First-principles data

formula  symmetry  method  remark  calculated band gap [eV]  lab value
Ba9H2F16  I4/mmm  HSE06  -  4.34  -
monoclinic Ti5V4C6  C2/m  r²SCAN  -  0.00  -
tetragonal LiSr2ReO6  I4/m  r²SCAN  -  2.33  -
tetragonal MnReO5  I-4  r²SCAN  -  1.05  -
triclinic SnV16S24  P-1  r²SCAN  -  0.00  -
monoclinic Hg2AlBr2Cl3  P2_1  r2SCAN+rVV10  -  2.84  -
cubic LiMg26Se26At  F-43m  HSEsol  -  3.27  -
monoclinic NaOH·H2O  P2_1/c  r²SCAN  -  4.72  -
hexagonal ZrMo3Te6I2  P6_3/mmc  HSE06  -  0.38  -
monoclinic Cs8Li4Ga3AlAs8  C2  HSE06+D3  -  1.81  -
trigonal Sc6Hf2N7  P-3m1  r²SCAN  -  0.00  -
Mg3CTe  Pm-3m  HSE06 with spin-orbit coupling  -  1.26  -
trigonal CdZnO2  P3m1  B3LYP  -  1.79  -
NbNi2Pd  I4/mmm  r2SCAN+rVV10  -  0.00  -
monoclinic K2MoO4  C2/m  HSE06  -  5.88  -
BeGa2GeN4  Pmn21  DD-RSH-CAM with spin-orbit coupling  -  4.55  -
La2Si2O7  C2/m  G0W0 with spin-orbit coupling  -  7.44  -
Bi2Mg6O9  P-1  r²SCAN  -  1.79  -
palmierite-type Sr3V2O8  -  r2SCAN+U  -  4.13  band gap = 3.75 eV (powder, UV-vis diffuse reflectance)
orthorhombic CsThAgPo3  Cmmm  HSE06  -  1.48  -
Ge2Nb9S6  P-62m  PBEsol  -  0.00  -
cubic Ba7LaO8  Fm-3m  r2SCAN+rVV10  -  0.00  -
monoclinic TlFe7Sc15GeS32  Cm  HSE06  -  1.03  -
monoclinic Ac2Zr2O7  P2_1  HSE06  -  5.65  -
monoclinic Li29MgZnO(CN2)15(NH2)  Cm  HSE06  -  4.57  -
CsRb2VSe3S  Cmc21  G0W0 with spin-orbit coupling  -  2.92  -
hexagonal Fe3GaGe2  P6/mmm  r²SCAN  -  0.00  -
monoclinic Se4N4  C2/c  HSE06  -  2.73  -
orthorhombic PbO  Aem2  G0W0 with spin-orbit coupling  -  2.90  PbO (phase not stated): band gap = 2.0 eV (indirect)
Cs2NiTe3  P21/m  HSE06  -  1.37  -
rhombohedral Zr19Te20  R3m  r²SCAN  -  0.00  -
orthorhombic Na3LiDy4Pd24O32  Imm2  HSE06  4f levels left out  0.47  -